DFT results

CrCo2PtN [P4/mmm] was studied in SevenNet-l3i5 (machine-learned potential), where its shear modulus (Hill average) equals 77.73 GPa, its Young's modulus (Hill average) equals 211.3 GPa, its elastic constant C11 equals 349.1 GPa, its elastic constant C12 equals 216.7 GPa, its elastic constant C13 equals 154.3 GPa and its elastic constant C33 equals 517.6 GPa. Sr3CaMg4O8 [Pm] was studied in SevenNet-l3i5 (machine-learned potential), where its volume equals 13 Å³ per atom. Within PBEsol, CoCu4In7 [Cmm2] is found to have a calculated band gap of 0.0 eV. Within DD-r2SCANH, SrTeWO6 [P3, No. 143] (lattice fixed to that of BaTeWO6) is found to have a calculated band gap of 5.2 eV. CoRh2 [C2/m, No. 12] was studied in PBEsol (remark: doubtful), where its net magnetic moment equals 0.8 μB per atom. MoNi9Sb2 [P4/mmm] was studied in MACE-MPA-0 (machine-learned potential), where its lowest optical phonon at the zone centre (negative if imaginary) equals 71.69 cm⁻¹. Within PET-OMat-S (machine-learned potential), Ga3InAs2Sb2 [Pmm2, No. 25] (remark: without LO-TO splitting) is found to have a highest zone-center phonon frequency of 225 cm⁻¹. CrMg3N4 [C2/m, No. 12] was studied in r²SCAN, where its calculated band gap equals 1.2 eV. FeIr4Si2 [R-3m] was studied in PBEsol, where its volume equals 14 Å³ per atom. Within LDA, Rb2TlCl5 [I4mm] (remark: doubtful) is found to have a hole mass (harmonic mean over directions) of 1.283 m_e. Within LDA (VWN), HfNi2Al5 [I4/mmm] (-3% biaxial strain in the (001) plane) is found to have a density of states within about 0.2 eV of the Fermi level of 0.269 states/eV per atom. Pd3Ni [P4/nmm, No. 129] was studied in PET-OMat-S (machine-learned potential), where its volume equals 14 Å³ per atom. Sn3Pd2Hf3 [P-62m, No. 189] was studied in r²SCAN, where its density of states within about 0.2 eV of the Fermi level equals 0.483 states/eV per atom. Within PET-OMat-S (machine-learned potential), RhKSe2 [R-3m, No. 166] is found to have a formation energy of -0.7 eV per atom. PtSn2S3Se3 [P3m1, No. 156] was studied in MACE-MPA-0+D3(BJ) (machine-learned potential), where its volume equals 23 Å³ per atom. Mo7Zr [P4/mmm, No. 123] was studied in EAM (force field), where its volume equals 16 Å³ per atom. Within EAM (force field), Mo5Ta3 [P4/mmm, No. 123] is found to have a shear modulus (Hill average) of 96.87 GPa, a Young's modulus (Hill average) of 255.1 GPa, an elastic constant C11 of 347.0 GPa, an elastic constant C12 of 174.0 GPa, an elastic constant C13 of 172.1 GPa and an elastic constant C33 of 357.2 GPa. Within r2SCAN+D3(BJ), C2H3AgClN [P21/m] (at 1.5 GPa) is found to have a hole mass (harmonic mean over directions) of 1.985 m_e. Within HSE06, Hf4Zn3MgN8 [C2, No. 5] is found to have a volume of 14 Å³ per atom. Within HSE06, Mg2HgZnS4 [R3m] (R3m order with 10% unlike pairs) is found to have an energy relative to the R3m order with 20% unlike pairs of -0.046 meV/atom. Within PBEsol, Fe3MnN4 [P-43m, No. 215] is found to have a calculated band gap of 0.0 eV. D019 Co3Mo (-1% [1-100] uniaxial strain) was studied in SevenNet-0 (machine-learned potential), where its volume equals 12 Å³ per atom. In experiments on unstrained Co3Mo (P63/mmc), the volume is 11.69 Å³/atom (diffraction). Within r2SCAN+rVV10, Al8Fe4La [I4/mmm, No. 139] (5 GPa) is found to have a net magnetic moment of 0.5 μB per atom. K2InGaSb2 [Cm] was studied in HSE06, where its formation energy equals -0.4 eV per atom. Within HSE06, LaCa3Se4 [Cmmm, No. 65] (remark: doubtful: it includes the strain energy of another functional's geometry) is found to have a formation energy of -2.2 eV per atom. SiSn [P3m1, No. 156] (-2.25% (0001) biaxial strain) was studied in r²SCAN, where its strain normal to the (0001) plane equals 0.929 %. RbClF6 [R-3m, No. 166] was studied in HSE06, where its calculated smallest direct gap equals 4.625 eV. cobalt(II) oxide [F-43m, No. 216] (two-up, two-down spin sequence) was studied in PBEsol, where its mean distance to the nearest neighbour equals 1.884 Å. Within r²SCAN, HgInPd10Se2 [I4/mmm, No. 139] (+2% (001) biaxial strain) is found to have a lattice constant a of 5.845 Å, a lattice constant c of 13.79 Å, a density of 10.84 g/cm³, a mean distance to the nearest neighbour of 2.635 Å, a shortest distance from Pd to its first shell of neighbours of 2.553 Å and a longest distance from Pd to its first shell of neighbours of 2.999 Å. Within TASK, vanadium monoselenide [P63/mmc, No. 194] (-2% (0001) biaxial strain) (remark: not the ground state) is found to have a density of states within about 0.2 eV of the Fermi level of 0.254 states/eV per atom, a mean Fermi velocity of 1.644 10⁵ m/s, a spin polarisation near the Fermi level of 100 % and a largest spin moment on one atom of 2.782 μB. RhPtMnTa [I-4m2, No. 119] was studied in HSE06, where its calculated band gap equals 0.0 eV. Sn4Au3Ba2As [P-4m2, No. 115] was studied in PET-MAD-S 1.6 (machine-learned potential) (remark: without LO-TO splitting), where its highest zone-center phonon frequency equals 160 cm⁻¹.